Computed values

Crystal, Space group, Case, Theory, Remark, Formation energy per atom [eV atom⁻¹], experiment
Hg2Zr2P3Cl3, #12, -, PET-OMAD-S (machine-learned potential), doubtful: it includes the strain energy of another functional's geometry, -0.6, -
Na8Ti3SnO12, C2, -, WC, doubtful: it includes the strain energy of another functional's geometry, -2.3, -
NbW2CrP2, #99, -, DFT (r2SCAN), -, -0.2, -
CdSnO3, #12, -, SevenNet-l3i5 (machine-learned potential), -, -1.3, -
YSc2F9, #164, -, DFT-LDA, doubtful: it includes the strain energy of another functional's geometry, -4.2, -
In3Sb3SeTe8, Cm, -, DFT (PBE), doubtful: it includes the strain energy of another functional's geometry, -0.2, -
BiSb3SeTe5, Cm, -, DFT-LDA, doubtful: it includes the strain energy of another functional's geometry, -0.2, -
H2Zn4AsPO10, P1, -, MACE-MPA-0 (machine-learned potential), -, -1.7, -
Al4P3As, #8, -, MS2, doubtful: it includes the strain energy of another functional's geometry, -0.7, -
MgLaHg2, #225, -, PET-MAD-S 1.6 (machine-learned potential), -, -0.5, -
SnGeSi4O12, #21, -, DFT (PBEsol), -, -2.4, -
NbWS4, #8, "2D form, 1 layer thick", DFT-LDA, -, -1.2, -
In4AlP4Sb, Cm, -, DFT (PBEsol), doubtful: it includes the strain energy of another functional's geometry, -0.2, -
rock-salt AgCl, Fm-3m, -, DFT (r2SCAN), doubtful: it includes the strain energy of another functional's geometry, -0.6, formation enthalpy -127.07 kJ/mol (298.15 K)
GeSn3Si2N8, Pm, -, PBEsol+SOC, doubtful: it includes the strain energy of another functional's geometry, -0.3, -
LaIrGe3, #107, -, DFT (r2SCAN), -, -0.8, -
In3Al2GaZn3O12, Cm, -, PW91, doubtful: it includes the strain energy of another functional's geometry, -1.9, -
Ta2PdSe6, #12, -, rev-vdW-DF2, -, -0.7, -
TiMoN2, #187, -, DFT (PBEsol), -, -1.3, -
Ta2AsP, #44, -, DFT (PBE), -, -0.7, -
Ti2N2S, #36, -, AM05, -, -1.4, -
W3GeSi5, #8, -, PET-OMAD-S (machine-learned potential), -, -0.4, -
ScVTe10, #38, "2D form, 1 layer thick", PBE+D3(BJ), -, -0.2, -
L12 TiPd3, #221, -, SevenNet-l3i5 (machine-learned potential), -, -0.6, "TiPd3 (P63/mmc): formation enthalpy -260 kJ/mol (powder, direct synthesis calorimetry)"